DFT results

## SnS (space group P4/nmm)
MVS results
theoretical band gap: 0.0 eV
measured: SnS (orthorhombic, Pnma): band gap 1.07 eV (ceramic)

## (110) intermetallic Zr5VRu4 surface (space group P4/mmm), 4.6 Å thin film
HSE06 results
remark: not the ground state; doubtful
theoretical band gap: 0.0 eV

## NbRhPtCu (space group I-4m2), (100) surface, 7.8 Å film
HSE06 results
theoretical band gap: 0.0 eV

## Sc2O2ClBr (space group Pmm2)
evGW0@r2SCAN results
theoretical band gap: 7.1 eV

## (010) BiAs3Se6 surface (space group P2_1/m), 3.8 Å thin film
PBEsol results
theoretical band gap: 1.4 eV

## Sc2As (scandium arsenide) (space group P4/nmm), (001) face, 14.8 Å thin film
r2SCAN results
theoretical band gap: 0.0 eV

## Ti2NbVO8 (titanium niobium vanadium oxide) (space group Imm2), (010) face, 9.8 Å thin film
MS-B86bl results
theoretical band gap: 0.0 eV

## (111) intermetallic Ca2Rh surface (space group Fm-3m), 3.9 Å thin film
optB86b-vdW results
theoretical band gap: 0.0 eV

## (100) intermetallic HfPd2Cu surface (space group I4/mmm), 5.9 Å thin film
HSE06 results
theoretical band gap: 0.0 eV

## RbLaS2 (space group R-3m), (11-20) surface, 4.3 Å film
HSE06 results
theoretical band gap: 3.8 eV
measured: RbLaS2 (R-3m): band gap 3.84 eV (doped, band edge in photoluminescence excitation)

## intermetallic PdAu6 (space group P4/mmm)
BLYP results
theoretical band gap: 0.0 eV

## V3Ir (space group Fm-3m), (110) surface, 8.4 Å film
r2SCAN+rVV10 results
theoretical band gap: 0.0 eV
measured: bulk V3Ir (A15, Pm-3n): band gap 0 eV (a metal, no gap)

## intermetallic Ca3Mg2Zn2, (100) film, slab thickness of about 11 Å, surface indexed in the ordered cell
PBEsol results
theoretical band gap: 0.0 eV

## ordered Sn0.25Si0.25Ge0.5C (space group I2_12_12_1)
TASK results
theoretical band gap: 2.1 eV

## RuGaO4 (ruthenium gallium oxide), (001) film, film thickness ca. 8 Å, Miller indices {101} in the underlying tetragonal lattice, Se substitution at the outermost O positions
v2-sregTM results
theoretical band gap: 0.0 eV

## Y4ScSe4 (yttrium scandium selenide) (space group I4/m)
SCAN+rVV10 results
theoretical band gap: 0.0 eV

## (110) intermetallic RuCoCuAl surface (space group F-43m), 8.2 Å thin film
r2SCAN results
theoretical band gap: 0.0 eV

## ordered Cd0.75Zn0.25Te (space group Pmc2_1)
PBEsol results
theoretical band gap: 0.8 eV

## ZnSiO3 (space group Pnma)
HISS results
theoretical band gap: 7.2 eV

## V4W5 (space group C2/m), (001) surface, 6.5 Å film
HSE12s results
theoretical band gap: 0.0 eV

## YCo2Ga2 (space group I4/mmm), (100) surface, 4.0 Å film
PBEsol+DMFT results
theoretical band gap: 0.0 eV

## Pt7Ag5 (space group P2/m), (100) surface, 5.9 Å film
HSE06 results
theoretical band gap: 0.0 eV

## Y2SbTe (space group P4/mmm)
HSE06 results
theoretical band gap: 0.0 eV

## Mg5Pt3 (space group I4/mcm), (101) surface, 11.7 Å film
N12 results
theoretical band gap: 0.0 eV

## RbLiZnO2 (space group I-4m2), (100) surface, 3.5 Å film
HISS results
theoretical band gap: 3.9 eV

## Ca2Pd6Si (calcium palladium silicide) (space group R-3m), (0001) face, 5.0 Å thin film
HSE06 results
theoretical band gap: 0.0 eV

## Ca3PbCu4As4F4 (space group I4mm)
PBEsol results
theoretical band gap: 0.0 eV

## Sr2GdO4 (space group Pbam), (010) surface, 15.1 Å film
HSE06 results
remark: doubtful
theoretical band gap: 0.5 eV

## Al2BP3, (100) film, about 7 Å thick (on the ordered crystal's own axes), with As for the outermost P
HISS results
theoretical band gap: 1.7 eV

## UPt3 (space group P63/mmc)
r2SCAN-L results
theoretical band gap: 0.0 eV
measured: band gap 0 eV (a metal, no gap)

## NiS2 (nickel sulfide) (space group P2_1/c), sheet, 2 ML
LDA results
theoretical band gap: 0.3 eV
measured: bulk NiS2 (pyrite, Pa-3): band gap 0.3 eV

## (100) intermetallic AgCu2Al surface (space group Pmmn), 4.3 Å thin film
r2SCAN+rVV10 results
theoretical band gap: 0.0 eV